WC-type tantalum carbide, (11-20) surface, film 9.1 angstroms in thickness by GGA-PBE (remark: doubtful: it includes the strain energy of another functional's geometry) => surface energy 2.6 J/m²; vs experimental value: TaC (phase not stated): mean surface energy = 1.29 J/m² (1373 K)
tetragonal Al2 Co1 Ni1 (P4/mmm) by GGA-PBEsol => cell volume per atom 12 Å3/atom
rhombohedral yttrium orthoaluminate (R-3c), (11-20) surface, film 10.6 angstroms in thickness by r²SCAN => CBM depth below vacuum 2.0 eV
tetragonal Cu1 In4 Li1 (I422) by MACE-MPA-0 (machine-learned potential) => cell volume per atom 21 Å3/atom
monoclinic Mg1 O3 Zn2 (Cm) by GGA-PBE => mean bond length at the Mg site for 4-fold coordination 1.988 angstrom
orthorhombic Mg1 O5 Zr2 (Cmcm), (001) surface, film 10.4 angstroms in thickness by PW91 => CBM depth below vacuum 1.7 eV
ScAlN2 (R-3m), (11-20) surface, 7.6 Å film by GGA-PBEsol => CBM depth below vacuum 3.1 eV
Cu2NF (P-4m2), C substituting for N, 12.5% C by GGA-PBE => cell length a 2.925 angstrom, unit-cell edge length c 5.633 angstrom, avg. dopant–NN distance (4 neighbors) 1.895 angstrom, volumetric strain based on volume per atom -0.294 %
trigonal Mo4 S4 Se1 Te3 (P3m1), neutral vacant Te site (site 1 of 3), 36-atom supercell by PBE+D3(BJ) => average outward displacement of the defect's nearest neighbors -0.023 angstrom, largest atomic shift in the host crystal 0.037 angstrom
tetragonal calcium hydride bromide (P4/nmm), 2D sheet, 1 layer thick by r2SCAN+D3(BJ) => CBM depth below vacuum 2.4 eV
trigonal Ge3 Si1 Sn2 (P3m1), neutral vacant Si site (next to 4 Sn), relative to the pure elements, supercell of 36 atoms by GGA-PBEsol (remark: doubtful) => E_form 1.1 eV
MgZn4O5 (C2/m), (100) surface, 13.0 Å film by DFT-LDA => CBM depth below vacuum 5.0 eV; vs experimental value: Zn0.8Mg0.2O (P63mc): electron affinity = 3.7 eV (film, UPS and UV-vis Tauc gap)
tungstenite (tungsten disulfide) (P6_3/mmc), 2D sheet, 4 monolayers by optB88-vdW => cleavage energy Ecl 0.5 J/m²
cubic perovskite calcium titanate by PBEsol+U => Hill-averaged shear modulus GH 109.5 GPa, modulus of elasticity (Hill average) 272.9 GPa, second-order elastic constant C11 356.0 GPa, second-order elastic constant C12 91.35 GPa, second-order elastic constant C44 96.42 GPa; vs experimental value: CaTiO3 (perovskite, Pnma): shear modulus = 104 GPa
HfSSe, neutral Hf vacancy in a sheet, 36-atom cell by GGA-PBEsol => separation of the outermost nuclei along the surface normal 3.131 angstrom, average outward displacement of the defect's nearest neighbors 0.124 angstrom, largest atomic shift in the host crystal 0.278 angstrom
trigonal As1 Ga3 P1 Sb1 (P3m1) by MACE-MPA-0 (machine-learned potential) (remark: without LO-TO splitting) => highest-frequency Γ mode without LO–TO splitting 341 cm⁻¹
monoclinic Ge3 S1 Se1 Te1 (Cm) by PET-OMAD-S (machine-learned potential) => cell volume per atom 23 Å3/atom
trigonal Cd1 Hg1 S4 Zn2 (P3m1), (11-20) surface, film 10.0 angstroms in thickness by PET-OMat-S (machine-learned potential) => surface energy 0.2 J/m²
trigonal Al2 In1 N3 (P3m1), neutral F in an interstitial position, 36-atom supercell by r²SCAN (remark: doubtful) => net magnetic moment of the simulation cell (spin only) 0.250 μB, highest spin magnetic moment among all atomic sites 0.083 μB
orthorhombic Au1 Sb2 Sn2 (Aea2) by PET-OMat-S (machine-learned potential) => cell volume per atom 27 Å3/atom
RbNiCl3 (P63/mmc), neutral Ni vacancy, 30-atom cell by r²SCAN (remark: not the ground state) => net magnetic moment of the simulation cell (spin only) 7.999 μB, highest spin magnetic moment among all atomic sites 1.544 μB
rhombohedral Cd1 Li4 P2 (R-3m) by PET-MAD-S 1.6 (machine-learned potential) => frequency of the lowest Γ-point optical mode (negative values denote imaginary frequencies) 70.46 cm⁻¹
monoclinic Ga1 In3 Se4 (Pm), 2D sheet, 2 monolayers by PBE+D3(BJ) (remark: doubtful) => CBM depth below vacuum 4.6 eV
tetragonal tungsten trisulfide (P4/ncc), 2D sheet, 2 monolayers by HSE06@PBE => valence band maximum below the vacuum level 5.9 eV
orthorhombic Hf1 O8 Zr3 (Immm), Zr-site Pd (site 1 of 2), 1 of 6 replaced by HSE06@PBE (remark: doubtful) => calculated width of the largest electronic gap close to EF 2.596 eV
rhombohedral As1 Hg2 I1 (R3m) by r²SCAN => D(E) averaged from about 0.2 eV below to about 0.2 eV above EF 0.063 states/eV per atom
orthorhombic Al3 As1 P2 (Imm2), (100) surface, film 7.8 angstroms in thickness by revPBE+D3(BJ) => calculated Eg 1.3 eV
willemite-II silicon nitride, N-site O, 1 of 16 replaced by GGA-PBE => energy of substitution 0.8 eV
tetragonal Si1 Ti1 Y1 (P4/nmm), (100) surface, film 8.1 angstroms in thickness by r²SCAN (remark: doubtful) => magnetic moment 0.4 μB/atom
monoclinic Ge1 O16 Si6 Sn1 (C2), neutral vacant O site (site 4 of 8), 24-atom supercell by r²SCAN => calculated width of the largest electronic gap close to EF 5.179 eV, calculated energy separation between the highest filled and lowest empty states 5.179 eV
monoclinic Br1 Cl3 Li4 (C2/m), neutral vacant Li site (next to 1 Br and 5 Cl), +3% biaxial strain in the (001) plane (cubic {311}), 32-atom supercell by optB88-vdW (remark: doubtful: the moment doesn't fit the electron count, so bands are partly filled on this k-mesh) => net magnetic moment of the simulation cell (spin only) 0.651 μB, highest spin magnetic moment among all atomic sites 0.130 μB
monoclinic aluminum tantalate (P2/c) by CHGNet 0.3.0 (machine-learned potential) => cell volume per atom 10 Å3/atom; vs experimental value: AlTaO4 (C2/m): volume = 11.73 Å³/atom (diffraction)